## U₃Si (Pm-3m, No. 221)
r2SCAN-L results
density of states within about 0.2 eV of the Fermi level: 2.184 states/eV per atom
mean Fermi velocity: 1.726 10⁵ m/s

## C₁₆H₁₁BrO (P1, No. 1)
TM results
remark: doubtful
mean electron mass: 5.74 electron masses

## TiNi₂Ga (P4/mmm, No. 123)
PET-OMat-S (machine-learned potential) results
energy of formation: -0.4 eV per atom
measured: TiNi2Ga (Fm-3m): formation enthalpy -170 kJ/mol, or -0.4405 eV/atom (298 K, direct reaction calorimetry)

## Pb4CdTe5 (I4/mmm)
PBEsol results
median energy of the optical transitions: 1.851 eV

## L10 TiIr, under uniaxial strain of +1.6% in the [110] direction
LDA results
density of states within about 0.2 eV of the Fermi level: 1.018 states/eV per atom
mean Fermi velocity: 4.156 10⁵ m/s
energy relative to the unstrained cell: 2.522 meV/atom
uniaxial stress, positive in tension: 3.308 GPa

## FeV₂Si₂ (P4/mbm, No. 127)
HLE17 results
net moment: 0.8 μB per atom

## ReSTe (F-43m, No. 216), under uniaxial strain of +1.5% in the [110] direction
HSE06 results
calculated band gap: 0.4 eV

## Cs₂UO₄ (I4/mmm, No. 139), +1.5% biaxial strain parallel to (001)
r2SCAN+D3(BJ) results
lowest optical phonon at the zone centre (negative if imaginary): 67.47 cm⁻¹
mean electronic relative permittivity: 3.814
long-wavelength refractive index (mean over directions): 1.953
birefringence (extraordinary less ordinary index): -0.212

## alpha-CdP₂, -1% biaxial strain parallel to (100)
HSE12 results
calculated band gap: 2.3 eV
measured: unstrained CdP2 (phase not stated): band gap 2.02 eV

## Y₃CoAl₃Si₂ (P-62m, No. 189), under +3% shear between [0001] and [1-100]
N12 results
density of states within about 0.2 eV of the Fermi level: 0.286 states/eV per atom
energy relative to the unstrained cell: 6.127 meV/atom
shear stress: 3.625 GPa

## PbMnMgF₆ (P312, No. 149)
rSCAN results
mean electron mass: 0.67 electron masses

## Cd5SeTe4 (I-4), +4.5% shear strain between [110] and [001]
PET-MAD-S 1.6+D3(BJ) (machine-learned potential) results
energy relative to the unstrained cell: 4.073 meV/atom
shear stress: 0.867 GPa